Formula	Space group	Functional	Heat of formation [eV/atom]	experiment
SrSi2	P4332	r2SCAN+rVV10	-0.4	SrSi2 (I41/amd): formation enthalpy = -120.9 kJ/mol (298 K, Knudsen effusion mass spectrometry and weight loss)